- CoSi2 (cobalt disilicide) (I4/mmm), Ge on the Si site (Ge_{Si}), doped at 1 in 16, biaxially strained by +1% in the (001) plane: DFT (PBEsol) density of states within about 0.4 eV of the Fermi level 0.359 states/eV per atom
- OsCoSb4 (P2/m): PET-OMat-S (machine-learned potential) bulk modulus 110 GPa
- Mg2SSe (Cm), neutral Mg vacancy (site 6 of 6), 36-atom cell: r2SCAN meta-GGA mean outward shift of the defect site's first shell of neighbours -0.251 Å, largest shift of a host atom 1.200 Å
- NaC (sodium carbide) (I41/acd), (110)-oriented surface, 9.5 Å thin film: DFT (PBEsol) mean distance to the nearest neighbour 1.890 Å, distance between the film's outermost nuclei 8.015 Å, shortest distance between two atoms 1.261 Å
- ordered Si0.5Ge0.5C (P-4m2), As on the C site (As_{C}) (next to 4 Si), substituted fraction x = 1/16: GFN1-xTB (tight binding) computed widest gap near the Fermi level 1.329 eV, computed gap between filled and empty levels 0.000 eV
- Ta2Si (ditantalum silicide) (I4/mcm), (101)-oriented surface, 9.7 Å thin film: DFT (PBEsol) density of states within about 0.2 eV of the Fermi level 0.828 states/eV per atom
- Sn2ZnO3(100) slab (C2/m), 4.4 Å thin film: DFT-LDA electron affinity 4.09 eV
- RuCoSi2 (P21): MACE-MPA-0 (machine-learned potential) shear modulus (Hill average) 119.6 GPa, Young's modulus (Hill average) 303.2 GPa
- rock-salt magnesium oxide(001) slab, 12.6 Å thin film: HSE03 computed band gap 4.74 eV; vs expt.: bulk MgO (rock-salt, Fm-3m): band gap = 7.8 eV (approximate)
- CoNiCu(010) slab (Imm2), 7.2 Å thin film: DFT (PBEsol) computed band gap 0.00 eV
- Ag2In3(10-10) slab (P-3m1), 8.3 Å thin film: PET-OMat-S (machine-learned potential) surface energy 0.51 J/m2
- LaLuO3 (lanthanum lutetium oxide) (P3m1), (11-20)-oriented surface, 5.6 Å thin film: DFT (PBE) ionization energy 4.13 eV
- Mg3CdMnZnO6 (Cm): DFT (PBEsol) density of states within about 0.4 eV of the Fermi level 0.063 states/eV per atom, spin polarisation near the Fermi level 66.65 %, largest spin moment on one atom 4.298 μB, energy of mixing from Mg3CdZn2O6 and Mg3CdMn2O6 in the Cm structure -1.234 meV/atom
- wurtzite magnesium telluride(11-20) slab, 9.1 Å thin film: DFT (PBEsol) surface energy 0.33 J/m2
- M'-type yttrium tantalate, neutral Ta-on-Y antisite defect (Ta_{Y}), simulation box of 24 atoms: DFT (PBEsol) computed widest gap near the Fermi level 3.623 eV, computed gap between filled and empty levels 0.000 eV; vs expt.: YTaO4 (P2/c): optical gap = 5.1 eV (at an unstated temperature, from absorption and luminescence, on a powder)
- Cs2HfCl6 (Fm-3m), Se substituting for Cl, 1 in 24: HSE06 hybrid DFT (remark: doubtful: the cells may be in different spin or electronic states, so their differences needn't come from the stated change) computed widest gap near the Fermi level 2.478 eV, computed gap between filled and empty levels 1.475 eV; vs expt.: undoped Cs2HfCl6 (Fm-3m): optical gap = 5.6 eV (powder, photoluminescence excitation maximum of the intrinsic 375 nm emission)